We ran DFT (PBEsol) on Mn₂IrCo₂CuAl₂ [Fmm2, #42] and found that its electronic DOS in a window of about ±0.4 eV centered on the Fermi energy is 0.539 states/eV per atom, its spin polarization around the Fermi energy is 23.37 %, its maximum spin magnetic moment on a single atom is 3.031 μ_B and its configurational energy relative to the ordered P4̄m2 structure containing 100% unlike pairs is -10.70 meV per atom.
We ran DFT (PBEsol) on Mn3Al5 [Cmmm] (+1.5% biaxial strain in the (001) plane, other dimensions held) and found that its electronic DOS in a window of about ±0.4 eV centered on the Fermi energy is 0.548 states/eV per atom, its maximum spin magnetic moment on a single atom is 2.390 μ_B, its energy relative to the unstrained structure is 4.615 meV per atom and its avg. in-plane stress (+ = tension) is 3.810 GPa.
We ran DFT (PBEsol) on CoFe₆Ni₇ [P4/mmm, #123] (at 1.5 GPa) and found that its electronic DOS in a window of about ±0.4 eV centered on the Fermi energy is 0.893 states/eV per atom, its spin polarization around the Fermi energy is -31.90 % and its maximum spin magnetic moment on a single atom is 2.499 μ_B.
When Sc2HfZr3Zn6 [I4mm] (-1% biaxial strain in the (001) plane) is calculated with DFT (PBEsol), the electronic DOS in a window of about ±0.4 eV centered on the Fermi energy is 0.747 states/eV per atom, the energy relative to the unstrained structure is 0.527 meV per atom and the avg. in-plane stress (+ = tension) is -0.652 GPa.
When Fe₂O₃ (ferric oxide) [Ia3̄, #206] is calculated with DFT (PBEsol) (remark: doubtful), the electronic DOS in a window of about ±0.4 eV centered on the Fermi energy is 0.961 states/eV per atom, the spin polarization around the Fermi energy is -33.11 % and the maximum spin magnetic moment on a single atom is 3.098 μ_B. In the lab, it shows an ordered moment of 3.65 μB (for Fe, 10 K, neutron powder diffraction).
When C₁₂H₁₂I₄CuN₂ [P1̄, #2] is calculated with r2SCAN+D3(BJ)-ATM (remark: doubtful: a missing or small moment may come from starting with too little spin, or none), the electronic DOS in a window of about ±0.4 eV centered on the Fermi energy is 0.108 states/eV per atom.
When Sn₅S₂Se₄Te₄ [P3m1, #156] is calculated with rev-vdW-DF2, the electronic DOS in a window of about ±0.4 eV centered on the Fermi energy is 0.380 states/eV per atom.
When BaRhPO₆ [P3̄1c, #163] is calculated with r2SCAN meta-GGA, the electronic DOS in a window of about ±0.4 eV centered on the Fermi energy is 0.581 states/eV per atom.
We ran r2SCAN+D3(BJ)-ATM on GeSi₄C₂ [R3m, #160] ((0001) biaxial strain, ε = +1.5%) and found that its electronic DOS in a window of about ±0.4 eV centered on the Fermi energy is 0.141 states/eV per atom.
We ran rev-vdW-DF2 on Sr₂NiO₂Br₂ [I4/mmm, #139] (spin-restricted) and found that its electronic DOS in a window of about ±0.4 eV centered on the Fermi energy is 0.618 states/eV per atom and its energy with respect to the ferromagnetically initialized state is 24.08 meV per Ni atom.
We ran DFT (PBEsol) on Nb₂TaVSi₄Sb₄ [I4mm, #107] (constrained to the Nb₂TaVGe₄Sb₄ lattice) and found that its electronic DOS in a window of about ±0.4 eV centered on the Fermi energy is 0.291 states/eV per atom.
When Cu₂ZnGeSTe₃ [Cm, #8] is calculated with DFT (PBEsol), the electronic DOS in a window of about ±0.4 eV centered on the Fermi energy is 0.146 states/eV per atom.
We ran r2SCAN meta-GGA on ZnMoN₂ [P3m1, #156] and found that its electronic DOS in a window of about ±0.4 eV centered on the Fermi energy is 0.467 states/eV per atom and its ΔE relative to the P63/mmc configuration is 466.3 meV per atom.
We ran DFT (PBEsol) on C₁₂H₃₆Br₂P₄Tc [I4̄2m, #121] (at 3 GPa) and found that its electronic DOS in a window of about ±0.4 eV centered on the Fermi energy is 0.061 states/eV per atom, its spin polarization around the Fermi energy is -68.23 % and its maximum spin magnetic moment on a single atom is 0.879 μ_B.
We ran LDA (VWN) on Cu₆SnO₈ [Fm3̄m, #225] and found that its electronic DOS in a window of about ±0.4 eV centered on the Fermi energy is 0.445 states/eV per atom.
We ran r2SCAN meta-GGA on VMoCu₁₄ [Imm2, #44] (constrained to the VMoNi₁₄ lattice) and found that its electronic DOS in a window of about ±0.4 eV centered on the Fermi energy is 0.481 states/eV per atom, its spin polarization around the Fermi energy is 6.79 % and its maximum spin magnetic moment on a single atom is 1.705 μ_B.
We ran DFT (PBEsol) on InV₄Cu₃O₁₂ [Im3̄, #204] and found that its electronic DOS in a window of about ±0.4 eV centered on the Fermi energy is 0.406 states/eV per atom, its spin polarization around the Fermi energy is 27.02 %, its modulus of rigidity (Hill average) is 97.29 GPa, its polycrystalline Young's modulus (Hill) is 255.7 GPa, its elastic stiffness coefficient c11 is 394.2 GPa and its elastic stiffness coefficient c12 is 146.3 GPa.
When Pt₅Ga₃ [Pbam, #55] is calculated with r2SCAN meta-GGA, the electronic DOS in a window of about ±0.4 eV centered on the Fermi energy is 0.279 states/eV per atom, the modulus of rigidity (Hill average) is 49.93 GPa, the polycrystalline Young's modulus (Hill) is 138.4 GPa, the polycrystalline Poisson's ratio ν (Hill average) is 0.386, the polycrystalline P-wave velocity is 4.035 km/s and the aggregate shear-wave velocity V_S is 1.738 km/s.
When In₅AlP₃Sb₃ [Amm2, #38] is calculated with r2SCAN meta-GGA, the electronic DOS in a window of about ±0.4 eV centered on the Fermi energy is 0.338 states/eV per atom.
When UAu₂Si₂ [I4/mmm, #139] is calculated with DFT (PBEsol), the electronic DOS in a window of about ±0.4 eV centered on the Fermi energy is 1.432 states/eV per atom and the maximum spin magnetic moment on a single atom is 2.315 μ_B. Experimentally, it has an ordered moment of 0.9 μB (tetragonal ThCr2Si2 type, single crystal, for U, 2 K, single-crystal neutron diffraction with bulk magnetization).
When CrNi₂Al₃ [P4/mmm, #123] is calculated with r2SCAN meta-GGA (remark: not the ground state), the electronic DOS in a window of about ±0.4 eV centered on the Fermi energy is 0.473 states/eV per atom and the maximum spin magnetic moment on a single atom is 2.743 μ_B.
When GdPdAl [Pnma, #62] is calculated with PBEsol+U, the electronic DOS in a window of about ±0.4 eV centered on the Fermi energy is 0.528 states/eV per atom, the spin polarization around the Fermi energy is 19.91 % and the maximum spin magnetic moment on a single atom is 6.957 μ_B.
When CaPd5AlGa [Cmmm] is calculated with OFR2, the electronic DOS in a window of about ±0.4 eV centered on the Fermi energy is 0.341 states/eV per atom.
We ran r2SCAN+D3(BJ) on CaSn₂Cd₃O₆ [P4mm, #99] and found that its electronic DOS in a window of about ±0.4 eV centered on the Fermi energy is 0.124 states/eV per atom.
We ran r2SCAN meta-GGA on Ta6NbWC4N4 [Fmm2] and found that its electronic DOS in a window of about ±0.4 eV centered on the Fermi energy is 0.426 states/eV per atom.
When Mg₂Sc₂Pd₃Pt₉ [I4/mmm, #139] is calculated with DFT (PBEsol), the electronic DOS in a window of about ±0.4 eV centered on the Fermi energy is 0.773 states/eV per atom.
When NbMoCo [Cm, #8] (at 2.5 GPa) is calculated with r2SCAN meta-GGA, the electronic DOS in a window of about ±0.4 eV centered on the Fermi energy is 0.966 states/eV per atom.
When MoSeTe [P1̄, #2] is calculated with rev-vdW-DF2, the electronic DOS in a window of about ±0.4 eV centered on the Fermi energy is 0.356 states/eV per atom.
When BeZrIrAl [P-43m] is calculated with r2SCAN meta-GGA, the electronic DOS in a window of about ±0.4 eV centered on the Fermi energy is 0.439 states/eV per atom and the ΔE relative to the F4̄3m configuration is 134.9 meV per atom.
When PbGe₁₁ [C222, #21] is calculated with r2SCAN meta-GGA, the electronic DOS in a window of about ±0.4 eV centered on the Fermi energy is 0.037 states/eV per atom.
When CoNi₅S₈ [F4̄3m, #216] is calculated with WC, the electronic DOS in a window of about ±0.4 eV centered on the Fermi energy is 0.593 states/eV per atom.
We ran optB88-vdW on Cu₂TiO₄ [Fd3̄m, #227] (remark: doubtful: the run may have ended in a false, metastable or unconverged electronic or spin state) and found that its electronic DOS in a window of about ±0.4 eV centered on the Fermi energy is 0.995 states/eV per atom and its maximum spin magnetic moment on a single atom is 0.001 μ_B.